| Crystal | Space group | experiment | Method | Remark | Heat of formation [eV atom⁻¹] |
|---|---|---|---|---|---|
| CuGe4 | P3121 | - | r2SCAN | - | 0.32 |
| ScCr$_{2}$AlO$_{6}$ | R3 | - | r²SCAN+rVV10 | - | -3.02 |
| PtSn | Pm$\bar{3}$m | PtSn (P63/mmc): formation enthalpy -117 kJ/mol (give or take 0.022, at 298 K, by direct calorimetry) | MS0 | - | -0.21 |
| Zr$_{4}$Cu$_{4}$Si$_{3}$Ge | Pm | - | r²SCAN+rVV10 | - | -0.71 |
| Ag$_{9}$Cu | Pmmm | - | rev-vdW-DF2 | doubtful: it includes the strain energy of another functional's geometry | 0.03 |
| HfZnGa | P63/mmc | - | PBEsol | - | -0.42 |
| Zr$_{4}$Ti$_{4}$Ag$_{3}$Au | I4mm | - | r2SCAN | - | -0.14 |
| Mn$_{2}$NiAl$_{3}$ | P4/mmm | - | rSCAN | doubtful: it includes the strain energy of another functional's geometry | -0.45 |
| TaCu | Pm$\bar{3}$m | - | r2SCAN | - | 0.20 |
| PbAl$_{2}$SnO$_{6}$ | P4/mmm | - | mBEEF | - | -2.01 |
| SrAuSi$_{2}$ | Cmcm | - | LDA | doubtful: it includes the strain energy of another functional's geometry | -0.55 |
| CuGaSeTe | R3m | - | PBEsol | - | -0.27 |
| In2GaPSb2 | I-4m2 | - | r2SCAN | - | -0.25 |
| La2Ir4GaGe3 | P-4m2 | - | r²SCAN+SOC | - | -0.86 |
| MnFeRhGe | F-43m | - | mBEEF | - | -0.35 |
| Mg$_{2}$Sn$_{4}$Se$_{5}$Te | P3m1 | - | r2SCAN | - | -0.66 |
| Cs$_{2}$NiF$_{5}$ | P4/mmm | - | MS1 | doubtful: it includes the strain energy of another functional's geometry | -2.42 |
| LaPdGa$_{2}$Si | I4mm | - | r2SCAN | - | -0.80 |
| Sr2HfPtO6 | Fm-3m | - | vdW-DF-C09 | - | -2.87 |
| Sr$_{2}$AgAuBi$_{2}$ | P$\bar{4}$m2 | - | LDA | doubtful: it includes the strain energy of another functional's geometry | -0.65 |
| SnPb$_{5}$S$_{6}$ | P2/m | - | mBEEF | doubtful: it includes the strain energy of another functional's geometry | -0.51 |
| Na$_{2}$HfCl$_{4}$Br$_{2}$ | C2/m | - | r2SCAN | - | -1.98 |
| Li$_{2}$BaSiSTeSe$_{2}$ | Cm | - | MS2 | doubtful: it includes the strain energy of another functional's geometry | -1.26 |
| Sc$_{7}$BiO$_{4}$S$_{8}$ | I4mm | - | HSE06 | doubtful: it includes the strain energy of another functional's geometry | -2.28 |